r2SCAN run on tetragonal silver aluminum telluride (AgAlTe₂) (I-42d, no. 122) finished: slope of Eg(T) at room temperature from lattice expansion alone = -0.09 meV/K, lattice expansion contribution to the zero-point renormalization of the band gap = -18 meV, ΔEg(300 K) from thermal expansion (incl. zero-point) = -33 meV
r2SCAN run on Ba3TeSe2 (Immm) finished: slope of Eg(T) at room temperature from lattice expansion alone = 0.08 meV/K, lattice expansion contribution to the zero-point renormalization of the band gap = 6 meV, ΔEg(300 K) from thermal expansion (incl. zero-point) = 26 meV
r2SCAN run on In2Se5 (Cc) finished: explicit (electron-phonon) part of the temperature derivative of the energy gap at room temperature = -0.64 meV/K, electron-phonon zero-point renormalization of the band gap (fixed lattice) = -79 meV, vibrational correction to the static bandgap at room temperature without lattice expansion = -231 meV
r2SCAN run on monoclinic beryllium diphosphide (BeP₂) (C2/c, no. 15) finished: bandgap temperature coefficient dE_g/dT at room temperature = -0.24 meV/K, band gap ZPR = -90 meV, total bandgap shift (zero-point + thermal) at room temperature = -127 meV, Eg(300 K) − Eg(0 K) = -37 meV, average electronic dielectric constant = 9.10
r2SCAN run on AgCdGaTe3 (Cm) finished: bandgap temperature coefficient dE_g/dT at room temperature = -0.14 meV/K, band gap ZPR = -29 meV, total bandgap shift (zero-point + thermal) at room temperature = -58 meV, Eg(300 K) − Eg(0 K) = -29 meV, average electronic dielectric constant = 9.70
r2SCAN run on cubic gallium antimonide finished: slope of Eg(T) at room temperature from lattice expansion alone = -0.14 meV/K, lattice expansion contribution to the zero-point renormalization of the band gap = -27 meV, ΔEg(300 K) from thermal expansion (incl. zero-point) = -51 meV
r2SCAN run on elpasolite Cs₂NaScF₆ (Fm-3m, no. 225) (remark: The zero-point shift is larger than 1.5 eV, far beyond any that we have tested, so it's doubtful) finished: bandgap temperature coefficient dE_g/dT at room temperature = -2.86 meV/K, band gap ZPR = -1571 meV, total bandgap shift (zero-point + thermal) at room temperature = -2048 meV, Eg(300 K) − Eg(0 K) = -477 meV, average electronic dielectric constant = 2.30
r2SCAN run on orthorhombic As1 Ca3 N1 (Pnma, no. 62) finished: bandgap temperature coefficient dE_g/dT at room temperature = 0.02 meV/K, band gap ZPR = -78 meV, total bandgap shift (zero-point + thermal) at room temperature = -62 meV, Eg(300 K) − Eg(0 K) = 16 meV, average electronic dielectric constant = 7.40
r2SCAN run on GaAlN2 (P3m1) finished: bandgap temperature coefficient dE_g/dT at room temperature = -0.46 meV/K, band gap ZPR = -329 meV, total bandgap shift (zero-point + thermal) at room temperature = -401 meV, Eg(300 K) − Eg(0 K) = -72 meV, average electronic dielectric constant = 4.80 [lab value: Al0.5Ga0.5N (alloy, P63mc): electronic permittivity 4.4 (film, in the basal plane, infrared ellipsometry)]
r2SCAN run on monoclinic B1 Cu1 S1 Se1 (Cc, no. 9) finished: slope of Eg(T) at room temperature from lattice expansion alone = 0.07 meV/K, lattice expansion contribution to the zero-point renormalization of the band gap = 24 meV, ΔEg(300 K) from thermal expansion (incl. zero-point) = 37 meV
r2SCAN run on orthorhombic Al1 N2 Sc1 (Pmc2₁, no. 26) finished: bandgap temperature coefficient dE_g/dT at room temperature = -0.40 meV/K, band gap ZPR = -330 meV, total bandgap shift (zero-point + thermal) at room temperature = -399 meV, Eg(300 K) − Eg(0 K) = -69 meV, average electronic dielectric constant = 5.40
r2SCAN run on orthorhombic Cd4 Se1 Te3 (Pmm2, no. 25) finished: bandgap temperature coefficient dE_g/dT at room temperature = -0.30 meV/K, band gap ZPR = -44 meV, total bandgap shift (zero-point + thermal) at room temperature = -113 meV, Eg(300 K) − Eg(0 K) = -69 meV, average electronic dielectric constant = 7.30